{"compound": "Ge2HfSnO6", "space_group": "P4/mmm, No. 123", "method": "GGA-PBEsol", "mean atomic volume [Å³/atom]": 13.2}
{"compound": "hexagonal close-packed Re", "method": "LDA", "mean atomic volume [Å³/atom]": 14.3, "measured": "volume = 14.71 Å³/atom (diffraction)"}
{"compound": "Cs2SeBr6", "space_group": "Fm-3m, No. 225", "system": "+1.2% uniaxial strain along [111]", "method": "MACE-MPA-0+D3(BJ) (machine-learned potential)", "mean atomic volume [Å³/atom]": 35.3}
{"compound": "ordered Mg0.4Zn0.6O", "space_group": "Imm2, No. 44", "system": "-3% uniaxial strain along [100]", "method": "rigid-ion Morse (force field)", "mean atomic volume [Å³/atom]": 11.7}
{"compound": "calcium ruthenium niobium oxide (Ca2RuNbO6)", "space_group": "P4/mmm, No. 123", "method": "GGA-PBE", "mean atomic volume [Å³/atom]": 12.5}
{"compound": "hcp Ru", "space_group": "P63/mmc", "system": "at 2 GPa", "method": "revTPSS", "mean atomic volume [Å³/atom]": 13.4, "measured": "Ru (P63/mmc) at ambient pressure: volume = 13.55 Å³/atom (diffraction)"}
{"compound": "Zr2As3Se", "space_group": "P4mm", "method": "PET-MAD-S 1.6 (machine-learned potential)", "mean atomic volume [Å³/atom]": 19.5}
{"compound": "GeScSbSe2Te2", "space_group": "I-4m2, No. 119", "method": "SevenNet-0 (machine-learned potential)", "mean atomic volume [Å³/atom]": 28.7}
{"compound": "Ca2ZrTiO6", "space_group": "P4/mmm", "method": "MACE-MPA-0 (machine-learned potential)", "mean atomic volume [Å³/atom]": 13.1}
{"compound": "yttrium manganese sulfide (Y2Mn2S7)", "space_group": "Fd-3m, No. 227", "system": "spins alternating (001) planes", "method": "GGA-PBEsol", "mean atomic volume [Å³/atom]": 19.2}
{"compound": "tetragonal AuCsCl3 perovskite", "method": "LDA", "mean atomic volume [Å³/atom]": 25.7, "measured": "volume = 30.49 Å³/atom (diffraction)"}
{"compound": "ordered Hg0.25Zn0.75S", "space_group": "P3m1, No. 156", "method": "Stillinger-Weber (force field)", "mean atomic volume [Å³/atom]": 21.1}
{"compound": "Ca-Mg-Bi compound CaMg2Bi2", "space_group": "P-3m1, No. 164", "system": "+0.5% biaxial strain in the (0001) plane", "method": "PET-OMAD-S (machine-learned potential)", "mean atomic volume [Å³/atom]": 29.7, "measured": "unstrained CaMg2Bi2 (P-3m1): volume = 29.57 Å³/atom (173 K, diffraction)"}
{"compound": "ordered In0.75Ga0.25P", "space_group": "P-43m, No. 215", "system": "-1.2% uniaxial strain along [110]", "method": "GGA-PBEsol", "mean atomic volume [Å³/atom]": 23.8}
{"compound": "Cr3Na3GeO8", "space_group": "P2/m, No. 10", "system": "-2% uniaxial strain along [010]", "method": "GGA-PBEsol", "mean atomic volume [Å³/atom]": 10.6}
{"compound": "orthorhombic SiS2", "space_group": "Ibam, No. 72", "system": "+1.6% biaxial strain in the (001) plane", "method": "PBE+D3(BJ)", "mean atomic volume [Å³/atom]": 24.6, "measured": "unstrained SiS2 (Ibam): volume = 24.65 Å³/atom (diffraction)"}
{"compound": "Ru3Cr3AsP2", "space_group": "Amm2, No. 38", "method": "GGA-PBE", "mean atomic volume [Å³/atom]": 13.8}
{"compound": "ordered TiSi0.5Ge0.5", "space_group": "C2/m, No. 12", "system": "+2.4% biaxial strain in the (001) plane", "method": "RPBE", "mean atomic volume [Å³/atom]": 16.3}
{"compound": "ordered Hg0.375Zn0.625S", "space_group": "P3m1, No. 156", "method": "PET-OMat-S (machine-learned potential)", "mean atomic volume [Å³/atom]": 22.6}
{"compound": "iridium platinum nickel silicide (Ir2PtNiSi4)", "space_group": "Pm, No. 6", "method": "PET-OMat-S (machine-learned potential)", "mean atomic volume [Å³/atom]": 14.2}
{"compound": "SrSiAs", "space_group": "R3, No. 146", "method": "GGA-PBEsol", "mean atomic volume [Å³/atom]": 25.1}
{"compound": "Fe-Co-Pt-Ni compound FeCoPtNi", "space_group": "Pmmm, No. 47", "system": "at 6 GPa", "method": "GGA-PBE", "mean atomic volume [Å³/atom]": 12.1}
{"compound": "indium gallium phosphide (In2GaP3)", "space_group": "P3m1, No. 156", "method": "PET-MAD-S 1.6 (machine-learned potential)", "mean atomic volume [Å³/atom]": 23.9}
{"compound": "ordered ZnS0.5Se0.5", "space_group": "Cm, No. 8", "method": "PET-OMat-S (machine-learned potential)", "mean atomic volume [Å³/atom]": 21.9}